Computed values

Experiment gives SrMoO4 (I41/a) a formation enthalpy of -1549 kJ/mol (298 K, Kubaschewski's thermochemical tables). strontium molybdate(VI) (space group P21/c, #14) was studied in DFT-PBEsol, where its E_f equals -2.6 eV per atom.
A neutral Rh antisite on the Fe site (RhFe) in Fe2PdRh (space group P4/mmm, #123) (32-atom cell, from the pure elements) was studied in r²SCAN+rVV10 (remark: doubtful: it includes the strain energy of another functional's geometry), where its formation energy E_f equals 0.4 eV.
Within DFT-r2SCAN, a neutral As antisite on the Hg site (AsHg) in As2HgSn (space group I-42d, #122) (32-atom cell) is found to have a mean outward displacement of first-shell atoms from the defect site of -0.024 Å and a displacement d_max of the most displaced host atom of 0.059 Å.
Within r²SCAN+SOC, a neutral H interstitial defect (H_i) in Ir2PtRh9 (space group P4/mmm, #123) (48-atom cell, from the pure elements) (remark: doubtful: it includes the strain energy of another functional's geometry) is found to have a formation energy E_f of 0.3 eV.
The (100) face of Ca2Pd3Sb2 (space group C2/m, #12) (5.0 Å film) was studied in optB88-vdW, where its workfunction equals 3.5 eV.
Within vdW-DF-cx, the (100) face of Ga3MgPt (space group I4mm, #107) (7.6 Å film) (remark: doubtful) is found to have a density of states within about 0.2 eV of the Fermi energy of 0.377 states/eV per atom.
Within MS-PBEl, an Au-on-Ti substitution (AuTi) in Al16Ir7Ti6 (space group Fm-3m, #225) (1 in 6) is found to have a density of states within about 0.4 eV of the Fermi energy of 0.518 states/eV per atom.
Ag3Au2Mg2 (space group C2/m, #12) was studied in DFT-r2SCAN, where its density of states within about 0.2 eV of the Fermi energy equals 0.253 states/eV per atom.
A N-on-P substitution (NP) in chalcopyrite cadmium germanium diphosphide (1 in 16) was studied in DFT-r2SCAN, where its ΔE_sub equals 1.0 eV.
Within MACE-MPA-0 (machine-learned potential), a neutral Pt vacancy (VPt) in BBa2Pt6Sb (space group R-3m, #166) (30-atom cell, from the pure elements) is found to have a formation energy E_f of 0.4 eV.
RuZnO4 (space group P2/c) was studied in DFT-r2SCAN, where its E_f equals -1.1 eV per atom.
Co substituting for Al (next to 8 Al and 4 Ti) in TiAl2 (space group I41/amd) (1 in 16) was studied in PET-OMat-S (machine-learned potential), where its ΔE_sub equals 0.3 eV.